Crystal & Space group & System & Method & Remark & Result & expt. \\
\hline
rhombohedral ordered CdS0.5Se0.25Te0.25 & R3m, rhombohedral & Al dopant on a Cd site (Al(Cd)) (next to 1 S and 3 Se), dopant: Al, 6.25% & DFT (PBEsol) & - & length of lattice vector a 4.281 angstrom; unit-cell parameter c 41.96 angstrom; average distance from the dopant site to its 4 nearest neighbors 2.416 angstrom; volume change per atom -0.342 % & - \\
tetragonal ordered Mg0.5Cd0.5O & P4/mmm, tetragonal & (110) surface plane, film thickness 11.5 Å & DFT (PBE) & - & calculated energy band gap 0.4 eV & - \\
wurtzite ZnTe & P63mc & (10-10) surface, 11.3 Å film & HSEsol & - & conduction band minimum below the vacuum level 3.4 eV & ZnTe (F-43m): electron affinity = 3.53 eV \\
rhombohedral ordered Sn0.5Si0.5C & R3m, rhombohedral & - & r2SCAN meta-GGA & doubtful: it includes the strain energy of another functional's geometry & ΔHf 0.3 eV per atom & - \\
monoclinic InScO3 & C2/m, monoclinic & - & MACE-MPA-0 (machine-learned potential) & - & mean atomic volume 13 Å³ per atom & - \\
monoclinic KLaC2O6 & Cm, monoclinic & (010) surface plane, film thickness 5.2 Å & DFT (PBEsol) & - & E_surf 0.3 J m-2 & - \\
β-CsCl & - & (110) surface plane, film thickness 9.7 Å & HSE06 hybrid DFT & - & valence band maximum below the vacuum level 6.5 eV & CsCl (Pm-3m): ionisation energy = 7.71 eV (photoelectric threshold) \\
orthorhombic Ta2NbSi6 & C222, orthorhombic & (001) surface plane, film thickness 19.7 Å & DFT (PBEsol) & - & electron work function 4.2 eV & - \\
Co2GaAs & - & (001) film, approximately 9 Å thick, indexed in the unit cell of the ordered structure & DFT (PBE) & doubtful & electron work function 4.5 eV & - \\
tetragonal CaPd2P2 & I4/mmm, tetragonal & (100) surface plane, film thickness 4.1 Å & DFT (PBE) & - & calculated energy band gap 0.0 eV & bulk CaPd2P2 (ThCr2Si2 type, I4/mmm): band gap = 0 eV (a metal, no gap) \\
monoclinic TiSiO4 & P21, monoclinic & N dopant on an O site (N(O)) (site 3 of 4), dopant: N, 4.17% & r2SCAN+D3(BJ) & - & total spin moment ms of the cell 1 μB; maximum local spin moment 0.546 μB & - \\
tetragonal PtNiSi & I-4m2, tetragonal & neutral Ni-on-Si antisite (Ni(Si)), 24-atom supercell, referenced to the pure elements & MACE-MPA-0 (machine-learned potential) & - & defect formation energy 2.5 eV & - \\
orthorhombic Mg2ZnO3 & Immm, orthorhombic & (001) surface plane, film thickness 9.1 Å & DFT (PBE) & - & valence band maximum below the vacuum level 4.4 eV & - \\
Zn3STe2 & Cm & - & HSE06@PBE & - & calculated minimum direct energy gap 1.370 eV & - \\
AlGaCl6 & C2 & sheet, 2 layers & DFT-LDA & - & directionally averaged hole effective mass (harmonic mean) 2.048 mₑ & - \\
2H-SiC & P63mc, hexagonal & (10-10) surface plane, 13.3 Å film with H-terminated surfaces & rev-vdW-DF2 & - & valence band maximum below the vacuum level 5.1 eV & - \\
InGaO3 & P63/mmc & neutral F interstitial, 30-atom cell & DFT (PBE) & doubtful & total spin moment ms of the cell 0.997 μB; maximum local spin moment 0.210 μB & - \\
rhombohedral ordered ZnS0.4Te0.6 & R3m, rhombohedral & (11-20) surface plane, film thickness 8.2 Å & DFT (PBEsol) & - & conduction band minimum below the vacuum level 3.6 eV & - \\
monoclinic BiSb & P21/m, monoclinic & (010) surface plane, film thickness 11.2 Å & DFT (PBE) & doubtful: the gap is so narrow that the bands may be crossed or inverted & calculated minimum direct energy gap 0.140 eV & - \\
orthorhombic Pt2Si & Pnma, orthorhombic & - & SevenNet-l3i5 (machine-learned potential) & - & mean atomic volume 15 Å³ per atom & Pt2Si (I4/mmm): volume = 15.49 Å³/atom (diffraction) \\
monoclinic ordered Hf0.125Ti0.875Si & Pm, monoclinic & vanadium dopant on a Ti site (site 7 of 7), on 1 of 14 sublattice sites & DFT (PBE) & - & substitutional energy 0.8 eV & - \\
BiSbSeTe2 & - & neutral Bi-on-Se antisite (Bi(Se)) in a sheet, 20-site supercell & DFT (PBE) & doubtful: the moment doesn't fit the electron count, so bands are partly filled on this k-mesh & total spin moment ms of the cell 0.768 μB; maximum local spin moment 0.086 μB & - \\
SrCdSnH2 & P3m1 & (11-20) surface, 7.1 Å film & DFT-LDA & doubtful: it includes the strain energy of another functional's geometry & E_surf 0.7 J m-2 & - \\
tetragonal ordered Hf0.5Zr0.5SiO4 & I-4, tetragonal & P dopant on an O site (P(O)) (site 1 of 2), on 1 of 16 sublattice sites & DFT (PBE) & - & length of lattice vector a 4.859 angstrom; unit-cell parameter c 10.81 angstrom; mean dopant–nearest-neighbour distance 2.171 angstrom; volume change per atom 6.109 % & - \\